Simulation summary

Calculations on orthorhombic tridymite (SiO2) in C2221 with PBEsol+D3 yield a cell volume per atom of 13 Å^3/atom. In experiments on SiO2 (C2221), the volume is 15.08 Å³/atom (diffraction).